With PBEsol, we obtain for rhombohedral BaPdAu2 (R-3m) a formation energy of -0.5 eV/atom.
Calculations on orthorhombic ScMnFe2Co2 (Imm2) with r2SCAN yield a formation energy of -0.2 eV/atom.
Calculations on monoclinic Y6Si3TeS2 (C2/m) with PBEsol yield a formation energy of -1.3 eV/atom.
With SG4, we obtain for monoclinic Cu4Zr2Se5S (Cm) a formation energy of -0.8 eV/atom.
Calculations on monoclinic Ga3Al2Bi5 (C2) with PET-OMat-S (machine-learned potential) yield a formation energy of 0.1 eV/atom.
Calculations on orthorhombic Mg2AlSi (Amm2) with r2SCAN yield a formation energy of 0.0 eV/atom.
With r2SCAN, we obtain for monoclinic Sr2ZnAl3 (Cm) a formation energy of -0.3 eV/atom.
Calculations on tetragonal Rb2TeO2F4 (I4/m) with MS-PBEl yield a formation energy of -2.0 eV/atom.
Calculations on monoclinic ZnGe2O5 (C2/c) with SevenNet-0 (machine-learned potential) yield a formation energy of -1.6 eV/atom.
Calculations on tetragonal Rb2CdGeS4 (I-4) with r2SCAN yield a formation energy of -1.0 eV/atom.
With PBEsol, we obtain for orthorhombic Ru2NiAl3 (Cmmm) a formation energy of -0.7 eV/atom.
With HSE06, we obtain for rhombohedral La2Al2Te (R-3m) a formation energy of -1.1 eV/atom.
Calculations on trigonal Rb2ZrCl6 (rubidium hexachlorozirconate) (P-3m1) with r²SCAN-L yield a formation energy of -2.2 eV/atom.
Calculations on tetragonal NbAgIn2 (P4/mmm) with MACE-MPA-0 (machine-learned potential) yield a formation energy of 0.1 eV/atom.
Calculations on LiYPdGe (F-43m) with MS2 yield a formation energy of -0.8 eV/atom.
With PET-MAD-S 1.6 (machine-learned potential), we obtain for orthorhombic PdSn2 (Pnnm) a formation energy of -0.3 eV/atom. Experiment gives PdSn2 (I41/acd) a formation enthalpy of -150 kJ/mol (at 300 K, by direct drop calorimetry).